DFT results

We ran r2SCAN on cubic SnTe2 (tin ditelluride) (space group Fd-3m) and found that its density of states within about 0.4 eV of the Fermi level is 0.571 states/eV per atom.

We ran PET-MAD-S 1.6+D3(BJ) (machine-learned potential) on P-gold(I) bromide and found that its shear modulus (Hill average) is 7.95 GPa, its Young's modulus (Hill average) is 21.19 GPa, its elastic constant C11 is 30.42 GPa, its elastic constant C12 is 20.90 GPa, its elastic constant C13 is 15.32 GPa and its elastic constant C33 is 28.39 GPa.

We ran PBE on a nanosheet of C (carbon) (uniaxial strain of +2.4% in the sheet plane, transverse to the shortest primitive vector) (remark: without LO-TO splitting) and found that its highest zone-center phonon frequency is 1541 cm⁻¹.

When tetragonal TiW3Co8 (space group P-4m2) is calculated with PBEsol, the formation energy is -0.09 eV per atom.

When trigonal TaMoS2Te2 (space group P3m1) ((0001)-plane biaxial strain: +1.6%) is calculated with RPBE, the density of states within about 0.2 eV of the Fermi level is 0.552 states/eV per atom.

When BiNb2PS4 (space group P-3m1) is calculated with WC, the density of states within about 0.2 eV of the Fermi level is 0.300 states/eV per atom.

We ran r2SCAN on cryolite-type sodium hexafluoroyttrate and found that its volume is 13.9 Å³ per atom.

We ran CHGNet 0.3.0 (machine-learned potential) on tetragonal Ba2YTaO6 (barium yttrium tantalate) (space group P4/mmm) (-1% [110] uniaxial strain) and found that its energy relative to the unstrained cell is 1.040 meV/atom and its uniaxial stress, positive in tension is -2.147 GPa.

When BaAg2Se2 (space group I4/mmm) (+2% biaxial strain in the (001) plane) is calculated with PBE (remark: without LO-TO splitting), the highest zone-center phonon frequency is 151 cm⁻¹.

When Sr2ScNbO6 (space group Amm2) is calculated with MACE-MPA-0 (machine-learned potential), the shear modulus (Hill average) is 58.81 GPa, the Young's modulus (Hill average) is 152.2 GPa, the Poisson's ratio (Hill average) is 0.294, the longitudinal speed of sound in a polycrystal is 6.431 km/s, the transverse speed of sound in a polycrystal is 3.475 km/s and the elastic Debye temperature is 479.7 K.

When orthorhombic Cs2PbMgBr6 (space group Pmm2) is calculated with HSE06@PBE, the theoretical band gap is 2.47 eV.

We ran PBEsol on B1 chromium nitride (remark: not the ground state; without LO-TO splitting) and found that its highest zone-center phonon frequency is 287 cm⁻¹. Measurements on CrN (Fm-3m) find a highest zone-centre phonon of 403 cm⁻¹ (film, 300 K, far-infrared ellipsometry).

When tetragonal PrCr9Ge4 (space group I4/mcm) is calculated with PBE, the formation energy is -0.06 eV per atom.

We ran EAM (force field) on rhombohedral Ag (silver) (space group R-3m) (-1.5% [1-100] uniaxial strain) and found that its volume is 17.0 Å³ per atom. As measured, unstrained Ag (Fm-3m) has a volume of 17.05 Å³/atom (293 K, diffraction).

When hexagonal Pd2Si (palladium silicide) (space group P63/mmc) is calculated with r2SCAN, the lattice constant a is 4.163 Å, the lattice constant c is 5.659 Å, the density is 9.422 g/cm³, the mean distance to the nearest neighbour is 2.532 Å, the shortest distance from Pd to its first shell of neighbours is 2.403 Å and the longest distance from Pd to its first shell of neighbours is 2.829 Å. Experimentally, Pd2Si (hexagonal) has a density of 9.462 g/cm³ (large cell with 96 formula units, X-ray density).

When tetragonal CoPtSi4 (space group P4/mmm) is calculated with LDA, the density of states within about 0.2 eV of the Fermi level is 0.218 states/eV per atom.

We ran GW (G0W0 from LDA) on rhombohedral potassium niobate and found that its theoretical band gap is 3.81 eV.

When orthorhombic TiTa2NbC4 (space group Cmmm) ((001)-plane biaxial strain: -1.6%) is calculated with r2SCAN, the theoretical band gap is 0.00 eV.

We ran PBE on A15 vanadium-gallium (space group Pm-3n) ((001)-plane biaxial strain: +1%) and found that its volume is 13.8 Å³ per atom.

When beta-brass (CuZn) ((110)-plane biaxial strain: -1.2%) is calculated with r2SCAN, the density is 8.696 g/cm³, the mean distance to the nearest neighbour is 2.501 Å, the shortest distance from Cu to its first shell of neighbours is 2.501 Å, the longest distance from Cu to its first shell of neighbours is 2.538 Å and the strain normal to the (110) plane is 0.983 %. As measured, unstrained CuZn (zhanghengite, Pm-3m) has a density of 8.32 g/cm³ (calculated from X-ray cell).

We ran SevenNet-0 (machine-learned potential) on cubic elpasolite Rb2KVF6 and found that its volume is 18.5 Å³ per atom. In experiments on Rb2KVF6 (Fm-3m), the volume is 17.36 Å³/atom (diffraction).

We ran r2SCAN on MoCo (space group P4/mmm) (remark: without LO-TO splitting) and found that its highest zone-center phonon frequency is 240 cm⁻¹.

We ran PBEsol on rhombohedral NaBiPI (space group R3m) (remark: without LO-TO splitting) and found that its highest zone-center phonon frequency is 261 cm⁻¹.

We ran rVV10 on trigonal SnPtSe4 (space group P-3m1) ((0001)-plane biaxial strain: -0.75%) and found that its strain normal to the (0001) plane is 1.197 %.